Calculated properties

[HSEsol] LiNbI2Br4 [C2]: calculated least direct gap = 1.61 eV, density = 4.24 g/cm³, energy above competing phases = 22 meV/atom
[r²SCAN] MnRh2P [Fm-3m]: energy of formation = -0.4 eV/atom
[r²SCAN] Cs5KO2F2 [P1]: energy of formation = -1.8 eV/atom
[r²SCAN+U] Cs2NiPdF6 [R-3m]: energy of formation = -2.4 eV/atom
[PBE] ScCoSi3 [Cmmm]: energy of formation = -0.6 eV/atom
[PBE] CuGaCl4 [I-4]: volume = 29 Å³/atom; vs experiment: CuGaCl4 (P-42c): volume = 24.90 Å³/atom (288 K, diffraction)
[r²SCAN] Y6NiTl2 [Immm]: volume = 28 Å³/atom
[r²SCAN+rVV10] TlMg2Br6 [P-1]: energy of formation = -1.3 eV/atom
[r²SCANh] SrTaO2N [Pmc21]: energy of formation = -2.7 eV/atom
[r²SCAN] Eu2Rh3Ir [P63/mmc]: largest atomic moment = 6.69 μB, magnetisation = 1.40 T, size of the spin polarisation at Fermi level = 62 %, lead of parallel spins over the best other order = 30 meV per magnetic atom
[HSE06] SrZnCl4 [I41/a]: calculated band gap = 6.1 eV
[r²SCAN+rVV10] Nb3TeI7 [P63mc]: density = 6.06 g/cm³, energy above competing phases = -39 meV/atom, cohesive energy = 3.68 eV/atom
[HSE06] ZrSnS3 [Pnma]: calculated least direct gap = 1.52 eV, calculated band gap with spin-orbit coupling = 1.52 eV; vs experiment: band gap = 1.16 eV (powder, optical measurement), band gap = 1.21 eV (powder, optical measurement)
[HSEsol] RbTlZn2F6 [Fm-3m]: calculated least direct gap = 6.09 eV, density = 6.50 g/cm³, energy above competing phases = -1 meV/atom
[r²SCAN+rVV10] indium tellurate [P321]: calculated band gap = 2.1 eV
[HSE06] MgBeH4 [I-4]: calculated least direct gap = 6.94 eV, density = 0.91 g/cm³
[r²SCAN] Mn2Fe3Al3 [I4/mmm] (remark: the magnetic order is undecided): largest atomic moment = 2.83 μB, magnetisation = 1.43 T, size of the spin polarisation at Fermi level = 31 %, lead of parallel spins over the best other order = 3 meV per magnetic atom
[r²SCAN] Zr6Co2Cu [I4/mcm]: density = 7.28 g/cm³, energy above competing phases = 45 meV/atom, cohesive energy = 5.42 eV/atom, states at Fermi level = 0.82 per eV per atom
[r²SCAN] RbKGa2H4 [Amm2]: net moment = 0.0 μB/atom
[PBEsol+DMFT at 600 K with a fixed double counting, paramagnetic] ScFe2Si2 [I4/mmm], double counting: fixed, kelvin: 600: paramagnet's gap by DMFT = 0.0 eV, mass enhancement by DMFT = 2.6, electronic heat capacity coefficient γ by DMFT, per formula unit = 60.6 mJ/(mol K²), paramagnet's largest lasting local moment along one axis by DMFT = 1.3 μB, largest instantaneous local moment along one axis by DMFT = 2.07 μB
[r²SCAN+rVV10] Ba3Cd2O3Se2 [R3m]: density = 5.77 g/cm³, cohesive energy = 4.38 eV/atom
[r²SCAN] GdRu6SnC2 [Fm-3m]: bulk modulus = 247 GPa
[PBE] ThNi [Pnma]: volume = 22 Å³/atom; vs experiment: volume = 21.84 Å³/atom (diffraction)
[r²SCAN+rVV10] HgTaOF4 [P-1]: energy of formation = -2.8 eV/atom